First-principles data

DFT (r2SCAN) run on NiRhAl2 (Pmma) finished: volume per atom = 12.6 Å3/atom
DFT (r2SCAN) run on monoclinic VCrMnS₄ (Cm, monoclinic) finished: volume per atom = 17.0 Å3/atom
r2SCAN+rVV10 run on monoclinic SnAuTlTe₂ (P2/c, monoclinic) finished: volume per atom = 32.5 Å3/atom
DFT (r2SCAN) run on orthorhombic AuCu₂ (Cmcm, orthorhombic) finished: volume per atom = 13.6 Å3/atom
r2SCAN+rVV10 run on monoclinic C₈H₆O₅Pb (P2₁/c, monoclinic) finished: volume per atom = 10.2 Å3/atom
DFT (r2SCAN) run on orthorhombic ZnCo₂La₆ (Immm, orthorhombic) finished: volume per atom = 28.2 Å3/atom
r2SCAN+U run on triclinic NiBiLaBaO₆ (P1, triclinic) finished: volume per atom = 13.8 Å3/atom
DFT (r2SCAN) run on Cs4RhO5 (I4) finished: volume per atom = 23.0 Å3/atom
r2SCAN+rVV10 run on triclinic TaAg₂RbCl₈ (P1̄, triclinic) finished: volume per atom = 25.4 Å3/atom
DFT (r2SCAN) run on Sc2Ru3Ir (P63/mmc) finished: volume per atom = 16.2 Å3/atom
r2SCAN+rVV10 run on trigonal Au₆Cs₄Se₅ (P31m, trigonal) finished: volume per atom = 33.5 Å3/atom
DFT (r2SCAN) run on rhombohedral IrNaF₆ (R3̄, rhombohedral) finished: volume per atom = 14.5 Å3/atom
r2SCAN+rVV10 run on cubic K3Sb (Fm-3m) finished: volume per atom = 36.8 Å3/atom; vs experimental value: volume 38.29 Å³/atom (diffraction)
DFT (r2SCAN) run on rhombohedral CdAg₃Na₃Cl₈ (R3̄m, rhombohedral) finished: volume per atom = 23.1 Å3/atom
r2SCAN+rVV10 run on monoclinic PuBiNa₂Se₄ (P2/m, monoclinic) finished: volume per atom = 26.4 Å3/atom
DFT (r2SCAN) run on hexagonal V₃Pd₂TeS₆ (P6̄2m, hexagonal) finished: volume per atom = 16.7 Å3/atom
r2SCAN+U run on triclinic MoSn₂TlF₈ (P1̄, triclinic) finished: volume per atom = 17.0 Å3/atom
r2SCAN+rVV10 run on monoclinic ordered K₀.₅Na₀.₅SH (C2/m, monoclinic) finished: volume per atom = 19.0 Å3/atom
r2SCAN+rVV10 run on monoclinic PuSrRb₂Br₈ (P2/m, monoclinic) finished: volume per atom = 39.5 Å3/atom
DFT (r2SCAN) run on monoclinic RhFeKS₃ (P2₁/m, monoclinic) finished: volume per atom = 20.7 Å3/atom
DFT (r2SCAN) run on Rb5Np2O8(O2)2 (C2/m) finished: volume per atom = 19.8 Å3/atom
r2SCAN+rVV10 run on CsAsH2 (Pmmn) finished: volume per atom = 27.2 Å3/atom
DFT (r2SCAN) run on trigonal Ga₂Ni₂ScY (P3̄m1, trigonal) finished: volume per atom = 17.0 Å3/atom
DFT (r2SCAN) run on orthorhombic NiCa₂Si₃ (Fmmm, orthorhombic) finished: volume per atom = 19.9 Å3/atom
r2SCAN+U+rVV10 run on V2(OH)2BrCl (P3m1) finished: volume per atom = 13.7 Å3/atom
r2SCAN+rVV10 run on monoclinic Mg(IO₃)₂·4H₂O (P2₁/c, monoclinic) finished: volume per atom = 10.4 Å3/atom
r2SCAN+rVV10 run on triclinic UH₄C₈O₆ (P1̄, triclinic) finished: volume per atom = 11.5 Å3/atom; vs experimental value: volume 11.97 Å³/atom (293 K, diffraction)
DFT (r2SCAN) run on tetragonal ScAg₅F₈ (I4̄, tetragonal) finished: volume per atom = 12.9 Å3/atom
DFT (r2SCAN) run on hexagonal Al₃Ga₂CuY₃ (P6̄2m, hexagonal) finished: volume per atom = 19.8 Å3/atom
DFT (r2SCAN) run on hexagonal AlHf₃B₈ (P6/mmm, hexagonal) finished: volume per atom = 9.6 Å3/atom
r2SCAN+rVV10 run on tetragonal ScNdSb (I4/mmm, tetragonal) finished: volume per atom = 27.2 Å3/atom
r2SCAN+rVV10 run on orthorhombic LiCs₂PS₄ (Fddd, orthorhombic) finished: volume per atom = 29.2 Å3/atom